DFT results

| formula | space group | case | method | remark | computed E_g^dir [eV] | experimental value |
|---|---|---|---|---|---|---|
| WMoSeS2Te | - | nanosheet, uniaxial strain ε_xx = +0.8%, x ∥ shortest lattice vector | HSE06@PBE | - | 2.192 | - |
| NaAgTa2O6 | R3 | - | PBE+U | - | 2.017 | - |
| Sc2GaAlO6 | P-6m2 | -2% (0001) biaxial strain | DFT-HSE06 | - | 5.428 | - |
| IF3 | Cmc2_1 | - | HSE06@PBE | - | 3.339 | - |
| AgAuSe | Cmcm | same cell size and shape as AgAuS | r2SCAN0 | doubtful: the k-mesh, or the interpolation on it, may be too coarse | 1.272 | - |
| HfZrO4 | Pc | +1.5% (100) biaxial strain | HSE06@PBE | - | 6.205 | - |
| LiNbO2S | Cc | +0.75% (001) biaxial strain | HSE06@PBE | - | 1.969 | - |
| stishovite (SiO2) | P42/mnm | - | DFT-HSE06 | - | 7.302 | optical gap 8.75 eV (single crystal, 290 K, optical absorption threshold) |
| InGa4AlN6 | Cm | +2% biaxial strain in the (010) plane | DFT-PBEsol | - | 1.220 | - |
| In2Te5 | I4/m | - | DFT-PBE | - | 1.095 | - |
| 1T-SnSe2 | P-3m1 | +1.5% uniaxial strain along [1-100], other dimensions held | GW (G0W0 from PBE) | - | 1.179 | unstrained SnSe2 (P-3m1): smallest direct gap 1.62 eV (optical measurement) |
| InGaS2 | R3m | - | r2SCAN+D4 | - | 1.380 | - |
| antifluorite K2S | - | - | PW91 | - | 2.895 | - |
| CaAl2Si2-type BaCd2As2 | P-3m1 | - | HSE06@PBE | - | 0.927 | band gap 0.73 eV (powder, photoluminescence) |
| Sn3SiO8 | Cmmm | +3% axial strain in the [001] direction | HSE06@PBE | - | 2.512 | - |
| BaCa2Ti3O9 | Cmmm | - | revPBE | - | 2.037 | - |